{"formula": "Mg2SiO4", "sg": "Cmc21", "measured": "Mg2SiO4 (forsterite, Pnma): band gap 8.4 eV (single crystal)", "xc": "LDA", "calculated widest gap near the Fermi level [eV]": 4.861, "calculated gap between filled and empty levels [eV]": 4.861}
{"formula": "ordered Cd0.25Hg0.25Zn0.5Se", "sg": "Pm", "case": "V_Zn^{0} (site 2 of 2), 32-site supercell", "xc": "HSE06", "calculated widest gap near the Fermi level [eV]": 1.366, "calculated gap between filled and empty levels [eV]": 0.000}
{"formula": "Fr2PdF4", "sg": "P4/mmm", "case": "Cu substituting for Pd, 1 in 4", "xc": "RS-DDH", "calculated widest gap near the Fermi level [eV]": 6.882, "calculated gap between filled and empty levels [eV]": 6.882, "net spin moment of the cell [μB]": 1, "largest spin moment on one atom [μB]": 0.819}
{"formula": "InSnI3", "sg": "Cmcm", "case": "Cl_I (site 2 of 2), 1 of 18 replaced", "xc": "HSE06", "calculated widest gap near the Fermi level [eV]": 2.289, "calculated gap between filled and empty levels [eV]": 2.289}
{"formula": "chalcopyrite-type zinc silicon diphosphide", "case": "Sn_Si, 10% Sn doping", "measured": "undoped ZnSiP2 (chalcopyrite, I-42d): band gap 2.07 eV", "xc": "GW (G₀W₀@r2SCAN)", "calculated widest gap near the Fermi level [eV]": 2.002, "calculated gap between filled and empty levels [eV]": 2.002}
{"formula": "Al7P2AsSb4", "sg": "R3m", "case": "Si substituting for Sb (site 1 of 4), 1 in 16", "xc": "PBEsol", "remark": "doubtful", "calculated widest gap near the Fermi level [eV]": 0.290}
{"formula": "perovskite lanthanum indium oxide", "case": "Ga_In, 1 of 8 replaced", "xc": "PBEsol", "calculated widest gap near the Fermi level [eV]": 2.940, "calculated gap between filled and empty levels [eV]": 2.940}
{"formula": "scheelite-type SrMoO4", "sg": "I41/a", "case": "Cd substituting for Sr, 1 in 4", "xc": "GW (G₀W₀@HSE06)", "calculated widest gap near the Fermi level [eV]": 5.626, "calculated gap between filled and empty levels [eV]": 5.626}
{"formula": "ZnTe", "sg": "F-43m", "measured": "band gap 2.26 eV (bulk)", "xc": "mBJ", "calculated widest gap near the Fermi level [eV]": 2.431, "calculated gap between filled and empty levels [eV]": 2.431}
{"formula": "ordered Ga0.6Al0.4P0.4As0.6", "sg": "Cm", "xc": "LDA", "calculated widest gap near the Fermi level [eV]": 1.264, "calculated gap between filled and empty levels [eV]": 1.264}
{"formula": "ordered PbCdS1.5Te0.5", "sg": "P1", "case": "V_S^{0} (site 2 of 3), 32-site supercell", "xc": "HSE06", "remark": "doubtful", "calculated widest gap near the Fermi level [eV]": 0.554}
{"formula": "Tl2TeS3", "sg": "Pnma", "case": "Cd substituting for Tl, 1 in 8", "measured": "undoped Tl2TeS3 (Pnma): smallest direct gap 1.61 eV (UV/Vis/NIR absorption)", "xc": "HSE06", "calculated widest gap near the Fermi level [eV]": 0.421, "calculated gap between filled and empty levels [eV]": 0.000}
{"formula": "Ag2HgSiS3Se", "sg": "Cm", "case": "In_Si, 1 of 4 replaced", "xc": "r2SCAN", "calculated widest gap near the Fermi level [eV]": 0.706, "calculated gap between filled and empty levels [eV]": 0.000}
{"formula": "Rb2TeSe2", "sg": "Cc", "case": "neutral Te vacancy, 30-atom cell", "xc": "HSE06", "remark": "doubtful: a hybrid seldom loses a moment, so this one has probably kept a false state from its start", "calculated widest gap near the Fermi level [eV]": 0.944, "net spin moment of the cell [μB]": 0.000, "largest spin moment on one atom [μB]": 0.227}
{"formula": "gallium sesquioxide (Ga2O3)", "sg": "R3m", "case": "Sn_Ga (5-fold site), 1 of 14 replaced", "measured": "undoped Ga2O3 (β, C2/m): band gap 4.8 eV (298 K)", "xc": "HSE06", "calculated widest gap near the Fermi level [eV]": 2.951, "calculated gap between filled and empty levels [eV]": 0.000}
{"formula": "CsAuI4O12", "sg": "C2", "measured": "band gap 2.6 eV", "xc": "DD-RSH-CAM", "calculated widest gap near the Fermi level [eV]": 5.246, "calculated gap between filled and empty levels [eV]": 5.246}
{"formula": "BiSb2GaTe6", "sg": "P1", "case": "neutral Te-on-Sb antisite (site 2 of 2), 30-atom cell", "xc": "HSE06+D3(BJ)", "calculated widest gap near the Fermi level [eV]": 0.216, "calculated gap between filled and empty levels [eV]": 0.000}
{"formula": "LN-type zinc metatitanate", "case": "Re_Ti, 1 of 8 replaced", "measured": "undoped ZnTiO3 (R-3): band gap 3.1 eV", "xc": "HSE06", "remark": "doubtful", "calculated widest gap near the Fermi level [eV]": 2.431}
{"formula": "BaGe7P12", "sg": "R-3", "measured": "band gap 1.6 eV (powder, diffuse reflectance)", "xc": "MS0", "calculated widest gap near the Fermi level [eV]": 1.449, "calculated gap between filled and empty levels [eV]": 1.449}
{"formula": "CaSnO3", "sg": "P21/c", "case": "N substituting for O (next to 1 Sn), 1 in 24", "measured": "undoped CaSnO3 (Pnma): band gap 4.6 eV (powder, diffuse reflectance)", "xc": "HSE06", "calculated widest gap near the Fermi level [eV]": 2.756, "calculated gap between filled and empty levels [eV]": 2.756, "net spin moment of the cell [μB]": 1, "largest spin moment on one atom [μB]": 0.728}
{"formula": "Rb2Ag2GeS4", "sg": "C2/c", "case": "Ca_Ag (site 1 of 2), 1 of 8 replaced", "xc": "HSE06", "calculated widest gap near the Fermi level [eV]": 1.680, "calculated gap between filled and empty levels [eV]": 0.000}
{"formula": "MgAl4O7", "sg": "C2/c", "xc": "HSE06", "calculated widest gap near the Fermi level [eV]": 6.179, "calculated gap between filled and empty levels [eV]": 6.179}
{"formula": "SrCa2O3", "sg": "P-3m1", "case": "Br_O (next to 3 Ca and 3 Sr), 1 of 12 replaced", "xc": "HSE06", "calculated widest gap near the Fermi level [eV]": 4.476, "calculated gap between filled and empty levels [eV]": 0.000}
{"formula": "fergusonite gadolinium orthotantalate", "sg": "C2/c", "case": "Cd_Gd, 1 of 4 replaced", "xc": "HISS", "calculated widest gap near the Fermi level [eV]": 5.157, "calculated gap between filled and empty levels [eV]": 0.647, "net spin moment of the cell [μB]": 20, "largest spin moment on one atom [μB]": 6.933}
{"formula": "wolframite-type scandium orthotantalate", "case": "Hf_Sc, 1 of 4 replaced", "xc": "HSE06", "calculated widest gap near the Fermi level [eV]": 5.514, "calculated gap between filled and empty levels [eV]": 0.000}
{"formula": "K2ZnSi2O6", "sg": "C2221", "case": "P_O (site 4 of 4), 1 of 24 replaced", "xc": "HSE06", "calculated widest gap near the Fermi level [eV]": 2.091, "calculated gap between filled and empty levels [eV]": 2.005, "net spin moment of the cell [μB]": 1, "largest spin moment on one atom [μB]": 0.410}
{"formula": "TiMnIrGe", "sg": "F-43m", "case": "neutral Ir vacancy, 32-atom cell", "xc": "PBEsol0", "calculated widest gap near the Fermi level [eV]": 0.760, "calculated gap between filled and empty levels [eV]": 0.760, "net spin moment of the cell [μB]": 3, "largest spin moment on one atom [μB]": 3.970}
{"formula": "Cs2MgH4", "sg": "I4/mmm", "xc": "GW (G₀W₀@r2SCAN)", "calculated widest gap near the Fermi level [eV]": 5.119, "calculated gap between filled and empty levels [eV]": 5.119}
{"formula": "ordered In0.5Al0.5N", "sg": "Cm", "measured": "In0.5Al0.5N (alloy, wurtzite, P63mc): optical gap 2.56 eV (film, sputtered on sapphire, degenerate n-type 10^20-10^21 cm-3, Burstein-Moss shifted)", "xc": "HSE06", "calculated widest gap near the Fermi level [eV]": 2.501, "calculated gap between filled and empty levels [eV]": 2.501}
{"formula": "Ca2Al2Se5", "sg": "P-3m1", "case": "neutral Se vacancy (6-fold site), 36-atom cell", "xc": "GAM", "calculated widest gap near the Fermi level [eV]": 0.630, "calculated gap between filled and empty levels [eV]": 0.000}
{"formula": "ordered In0.125Ga0.625Al0.25N", "sg": "P-4m2", "case": "P_N (next to 1 Al and 3 Ga), 1 of 16 replaced", "xc": "optB86b-vdW", "calculated widest gap near the Fermi level [eV]": 1.298, "calculated gap between filled and empty levels [eV]": 1.298}
{"formula": "beryllium diphosphide (BeP2)", "sg": "C2/c", "xc": "HSE06", "calculated widest gap near the Fermi level [eV]": 1.546, "calculated gap between filled and empty levels [eV]": 1.546}